Simulation summary

Q: What does EAM (force field) give for Co9MoTa2 (No. 166)?
A: The shear modulus (Hill average) is 60.55 GPa, the Young's modulus (Hill average) is 164.9 GPa, the elastic constant C11 is 301.3 GPa, the elastic constant C12 is 169.7 GPa, the elastic constant C13 is 130.3 GPa and the elastic constant C33 is 327.1 GPa.

Task: estimate the r2SCAN+rVV10 result for PbS (No. 63).
Answer: volume 25.8 Å³/atom
In experiments on PbS (Fm-3m), the volume is 26.15 Å³/atom (diffraction).

Task: estimate the PET-OMat-S (machine-learned potential) result for AlIr2Mg (No. 225) (remark: without LO-TO splitting).
Answer: highest zone-center phonon 353 cm-1

Q: What does DFT (LDA) give for ScYAlN3 (P3m1)?
A: The calculated smallest direct gap is 1.310 eV.

Q: What does DFT (r2SCAN) give for HfZrN2 (C2)?
A: The density of states within about 0.4 eV of the Fermi level is 0.300 states/eV per atom.

Q: What does DFT-PBE give for Al5As5In2Sb2 (No. 160)?
A: The formation energy is -0.31 eV/atom.

Task: estimate the PBEsol0 result for Ge2SSe3Sn2 (No. 6) (external pressure of 3 GPa).
Answer: calculated band gap 1.40 eV

Task: estimate the rev-vdW-DF2 result for C4Hf3Nb (No. 221).
Answer: volume 12.1 Å³/atom